1. Cs2Ag8Te3Se3 (space group Pmm2): DFT-r2SCAN (remark: doubtful: it includes the strain energy of another functional's geometry) ΔHf -0.38 eV per atom
2. AuPb4 (space group Ccce), [100]–[001] shear strain: +3.6%: DFT-PBEsol calculated E_gap 0.00 eV
3. Al4Sb3As (space group P-43m): PET-MAD-S 1.6 (machine-learned potential) bulk modulus B 54 GPa
4. Cd4SSeTe2 (space group Pm): rev-vdW-DF2 DOS near EF (about ±0.2 eV) 0.240 states/eV per atom
5. TiSi2O6 (space group C2), -3.6% uniaxial deformation along [010]: MACE-MPA-0 (machine-learned potential) volume 14.8 A^3/atom
6. BaSrTi2O6 (space group Amm2): DFT-PBEsol (remark: doubtful: it includes the strain energy of another functional's geometry) total-energy difference E − E(ordered Imm2) -6.096 meV/atom
7. Mn6FeCu (space group Pm-3): DFT-r2SCAN (remark: doubtful) bulk modulus B 292 GPa
8. BiSbTe3, 2D sheet: DFT-HSE06 calculated min. direct gap 1.422 eV
9. TiVSi4 (space group P2/c), +1% uniaxial strain along [100]: DFT-r2SCAN calculated E_gap 0.00 eV
10. rhombohedral GeTe, (0001) in-plane biaxial strain of -1.5%: DFT-PBE (remark: doubtful: the gap is so narrow that the bands may be inverted) harmonic average of the effective mass of holes over crystal directions 0.118 m₀; vs experiment: GeTe (R3m): hole mass 0.3 m_e (2e+20 carriers per cm³, density-of-states)
11. CuGaO2 (space group P4/mmm): DFT-PBE DOS near EF (about ±0.2 eV) 0.476 states/eV per atom, average vF 4.082 10⁵ m/s
12. In2TeSe (space group Cm), [001]–[010] shear strain: +2.25%: r²SCAN+D3(BJ) calculated E_gap 0.70 eV
13. Li6BiAs (space group P4/mmm): DFT (LDA) electron band mass 0.36 m₀
14. ZrVMn (space group Imma): MACE-MPA-0 (machine-learned potential) (remark: without LO-TO splitting) ω_max(Γ) 264 1/cm
15. TiSiC2 (space group P6_3mc), (0001) in-plane biaxial strain of -1%: DFT-r2SCAN calculated min. direct gap 1.201 eV
16. Mg2Ge3O8 (space group P63mc): DFT-PBE ρ_calc 4.719 g/cm3, avg. NN distance rNN 1.936 angstrom, unit-cell parameter a 5.832 angstrom, c 9.424 angstrom, average Ge-site bond length (6 nearest neighbors) 1.942 angstrom
17. SrO2 (space group I4/mmm): MACE-MPA-0 (machine-learned potential) bulk modulus B 83 GPa
18. LuGa3 (space group Pm-3m): MACE-MPA-0 (machine-learned potential) volume 18.6 A^3/atom; vs experiment: volume 18.11 Å³/atom (diffraction)
19. Co2Ni3Cu2 (space group R3m): AM05 DOS near EF (about ±0.2 eV) 1.066 states/eV per atom, near-EF spin polarization -66.50 %, largest on-site spin moment 1.718 μ_B
20. Ni4B3 (space group Pnma), (001) in-plane biaxial strain of -1%: DFT-r2SCAN volume 8.1 A^3/atom; vs experiment: unstrained Ni4B3 (Pnma): volume 8.36 Å³/atom (diffraction)
21. WNi2Al (space group Fm-3m), under an applied pressure of 8 GPa: EAM (force field) (remark: without LO-TO splitting) ω_max(Γ) 309 1/cm
22. SnGeO4 (space group P-42_1m): DFT-r2SCAN calculated min. direct gap 1.311 eV
23. BiVTe4 (space group Pmn2_1): PBE+D3(BJ) ΔHf -0.14 eV per atom
24. Ag6ZnTl (space group P4/mmm): DFT (LDA) (remark: doubtful: the k-mesh, or the interpolation on it, may be too coarse) DOS near EF (about ±0.2 eV) 0.294 states/eV per atom
25. rutile GeO2: GW (G0W0@PBE) calculated E_gap 4.05 eV; vs experiment: band gap 4.68 eV (rutile)
26. SrTi2SnO6 (space group P4/mmm), under an applied pressure of 1.5 GPa: mBJ calculated min. direct gap 1.919 eV
27. ZrO2 (space group P42/nmc), -4.5% biaxial strain in the (100) plane, other dimensions held: DFT-PBE εs 32.8; vs experiment: unstrained ZrO2 (tetragonal, P42/nmc): static permittivity 26 (ceramic, 298 K, at 100 kHz)
28. TaNbO5 (space group P2_1/m), [010]–[100] shear strain: +3.38%: SevenNet-l3i5 (machine-learned potential) strain energy 2.585 meV/atom, shear stress 1.702 GPa
29. LiAgNb2O6 (space group R3), ε_biax = +3.6% in the (0001) plane, all other strains zero: HSE06@PBE calculated E_gap 4.51 eV
30. YMn6Sn6 (space group P6/mmm), in the ZrMn6Sn6 lattice: DFT-r2SCAN (remark: doubtful: the average over energy may be far from the value at the Fermi level itself, and can even change the other way) DOS near EF (about ±0.4 eV) 0.494 states/eV per atom, near-EF spin polarization -18.68 %
31. In3GaN4 (space group Pm), +3.6% shear strain between [010] and [100]: PBEsol0 calculated E_gap 1.66 eV
32. VGe2Sb (space group P3m1): r²SCAN+D3(BJ) DOS near EF (about ±0.4 eV) 0.581 states/eV per atom